DFT results

compound; space group; case; theory; remark; result; measured
trigonal NbPt₄S₆Se₄; P3m1, no. 156; -; r2SCAN+rVV10; -; "lattice parameter a 3.580 Å; cell parameter along the c axis 27.29 Å; ρ_calc 7.571 g/cm^3; mean distance to the closest neighbouring atom 2.452 Å; distance from sulfur to the closest atom in its first coordination shell 2.396 Å; maximum distance from S to its first-shell neighbors 2.508 Å"; -
rhombohedral In₂Li₂SrP₂; R3̄m, no. 166; -; HSE; -; mean density of states in a window of roughly ±0.2 eV centred on E_F 0.116 states/eV per atom; -
Ir2ZnGa; Fm-3m; -; GGA-PBEsol; -; calculated energy gap 0.00 eV; -
wurtzite-kesterite copper zinc silicon sulfide; -; uniaxial strain ∥ [100]: -1.5%; PET-OMat-S (machine-learned potential); -; average volume per atom 18.2 Å3/atom; unstrained Cu2ZnSiS4 (Pmn21): volume 18.26 Å³/atom (296 K, diffraction)
monoclinic Fe₂Pd₃Ni₃; Pm, no. 6; -; PET-OMat-S (machine-learned potential); -; average volume per atom 12.9 Å3/atom; -
monoclinic Nb₂HfO₆; C2/c, no. 15; -; MACE-MPA-0 (machine-learned potential); -; "Hill shear modulus 58.78 GPa; aggregate Young's modulus Y (VRH) 154.0 GPa; Hill-averaged Poisson ratio 0.310; longitudinal wave velocity of the polycrystalline aggregate 5.613 km/s; shear sound speed (polycrystalline) 2.943 km/s; θ_D^el 422.1 K"; -
Hf2Zr2S7Se; P3m1; -; HSE06+D3(BJ); -; "strong-absorption edge at α = 10 × 10⁴ cm⁻¹ 2.350 eV; reflectance at 589 nm 31.50 %; n at 589 nm 3.555; extinction coefficient at 589 nm 0.115; n at 193 nm 2.566; extinction coefficient at 193 nm 1.700"; -
orthorhombic NiCuAl₃; Imm2, no. 44; -; r²SCAN; -; average volume per atom 13.0 Å3/atom; -
L12 FePd₃; -; uniaxial strain ∥ [110]: -2.4%; GGA-PBEsol; -; average volume per atom 13.9 Å3/atom; -
Sn4SeS3; P-1; -; r2SCAN+rVV10; -; total energy with respect to the Cm configuration with 50% unlike-atom pairs -0.636 meV atom⁻¹; -
HfTiRhAu3; P4mm; -; r2SCAN-L; -; "reflectance at 589 nm 51.76 %; n at 589 nm 4.147; extinction coefficient at 589 nm 2.810; n at 193 nm 1.432; extinction coefficient at 193 nm 2.420"; -
monoclinic Na₅AuCl₄; C2/m, no. 12; -; r²SCAN; -; average volume per atom 22.8 Å3/atom; -
monoclinic C₁₂H₃₂N₂S₉; C2, no. 5; -; rVV10; -; average volume per atom 11.5 Å3/atom; -
stannite CuMn₂InSe₄; -; uniaxial strain ∥ [110]: +0.5%; HSE; -; "calculated direct band gap 1.886 eV; orientationally averaged effective hole mass (harmonic average) 0.545 mₑ; largest local spin magnetic moment μ_spin 4.513 μ_B; energy difference ΔE with respect to the unstrained lattice 0.110 meV atom⁻¹; σ (uniaxial, tension positive) 0.263 GPa"; -
B3 magnesium telluride; -; uniaxial strain ∥ [111]: -4.5%; PET-MAD-S 1.6 (machine-learned potential); -; average volume per atom 33.1 Å3/atom; unstrained MgTe (P63mc): volume 33.00 Å³/atom (diffraction)
tetragonal MnFeAu₄Ga₂; P4/mmm, no. 123; -; r²SCAN; -; heat of formation -0.10 eV/atom; -
hexagonal VW₃S₂Se₆; P6̄m2, no. 187; -; LDA; -; "mean density of states in a window of roughly ±0.4 eV centred on E_F 0.184 states/eV per atom; spin polarisation in the vicinity of the Fermi level -4.52 %; largest local spin magnetic moment μ_spin 0.568 μ_B"; -
rhombohedral Al₁₃P₂; R3̄m, no. 166; -; PET-MAD-S 1.6 (machine-learned potential); -; lowest zone-centre optic mode frequency (negative when imaginary) -147.3 cm^-1; -
RbLiZnS2; I-4m2; -; LDA; doubtful: it includes the strain energy of another functional's geometry; heat of formation -1.25 eV/atom; -
monoclinic Cu₂SiSe₃; Cc, no. 9; -; r²SCAN; -; orientationally averaged effective hole mass (harmonic average) 0.291 mₑ; -
Heusler-type trimanganese silicide; -; -; GGA-PBEsol; doubtful; total magnetic moment per atom 0.27 Bohr magnetons per atom; -
CrTa4NbC6; P2/m; -; HSE; -; average volume per atom 10.8 Å3/atom; -
orthorhombic Co₂Ag₃Ru₃; Amm2, no. 38; -; r²SCAN; -; calculated energy gap 0.00 eV; -
orthorhombic C₂N₂Se₃; Pnma, no. 62; at p = 2 GPa; DD-r2SCANH; -; calculated energy gap 3.47 eV; -
rhombohedral Sn₄STe₃; R3m, no. 160; in the unit cell of Ge₄STe₃; r²SCAN; -; "Hill shear modulus 25.61 GPa; aggregate Young's modulus Y (VRH) 69.06 GPa; elastic constant C11 110.9 GPa; elastic constant C12 42.01 GPa; elastic constant C13 73.28 GPa; elastic constant C33 83.35 GPa"; -
monoclinic Ge₂H₄O₂SSe; Pc, no. 7; at p = 4 GPa; optB88-vdW; -; orientationally averaged effective hole mass (harmonic average) 1.062 mₑ; -
O1-nickel dioxide; P3̄m1, no. 164; +1.12% [112̄0]/[11̄00] shear strain; r2SCAN+D3(BJ); -; calculated direct band gap 1.378 eV; -
zinc metagermanate ilmenite; -; -; r²SCAN; -; average volume per atom 9.9 Å3/atom; -
monoclinic BaSrGeAs₂; P2₁, no. 4; -; GGA-PBEsol; -; average electron effective mass 0.45 mₑ; -
C10H7F2N3O; P-1; at 1.5 GPa; r2SCAN+D3(BJ); -; average volume per atom 9.1 Å3/atom; C10H7F2N3O (P-1) at ambient pressure: volume 10.66 Å³/atom (294 K, diffraction)
rhombohedral Li₂CaPbCl₆; R3, no. 146; uniaxial strain ∥ [0001]: -1.5%; GGA-PBEsol; doubtful; orientationally averaged effective hole mass (harmonic average) 2.435 mₑ; -
Mn2FeAs; F-43m; +2% biaxial strain in the (110) plane; GGA-PBEsol; doubtful; total magnetic moment per atom 0.75 Bohr magnetons per atom; -